{"compound": "rhombohedral perovskite LaNiO3", "experimental value": "band gap = 0 eV (a metal, no gap)", "method": "MVS", "calculated band gap [eV]": 0.00}
{"compound": "HfMn2P2", "space_group": "#139", "method": "SevenNet-l3i5 (machine-learned potential)", "remark": "doubtful: it relaxed to a cell whose proportions differ from the given one's by over 8%", "wavenumber of the lowest-lying optical phonon at the Brillouin zone centre (negative if imaginary) [1/cm]": 75.04}
{"compound": "Ba2VInAl2S8", "space_group": "#111", "system": "on the lattice of Sr2VInAl2S8", "method": "HSE", "Hill-averaged shear modulus GH [GPa]": 19.12, "E_Hill [GPa]": 50.40, "elastic stiffness c11 [GPa]": 77.11, "elastic stiffness c12 [GPa]": 24.83, "elastic stiffness c13 [GPa]": 26.09, "elastic stiffness c33 [GPa]": 113.8}
{"compound": "Hf2PdO", "space_group": "#63", "system": "on the lattice of Hf2PdN", "method": "HSE", "calculated band gap [eV]": 0.00}
{"compound": "Ba2Cu2BiSbF2", "space_group": "P4mm", "method": "SevenNet-l3i5 (machine-learned potential)", "wavenumber of the lowest-lying optical phonon at the Brillouin zone centre (negative if imaginary) [1/cm]": -66.37}
{"compound": "PdNiCuIn", "space_group": "#47", "method": "HSE", "mean atomic volume [Å³ per atom]": 14.3}
{"compound": "MoRuCo", "space_group": "#194", "method": "PET-OMat-S (machine-learned potential)", "Hill-averaged shear modulus GH [GPa]": 135.8, "E_Hill [GPa]": 348.5, "elastic stiffness c11 [GPa]": 493.9, "elastic stiffness c12 [GPa]": 204.5, "elastic stiffness c13 [GPa]": 135.3, "elastic stiffness c33 [GPa]": 478.2}
{"compound": "PuPb", "space_group": "#65", "method": "GGA-PBEsol", "DOS near EF (about ±0.4 eV) [states/eV per atom]": 2.785, "spin polarization near the Fermi level [%]": 85.78, "Hill-averaged shear modulus GH [GPa]": 26.87, "E_Hill [GPa]": 70.68, "highest Γ-point phonon frequency of the simulation cell [1/cm]": 117.5, "maximum site-projected spin moment [Bohr magnetons]": 5.401}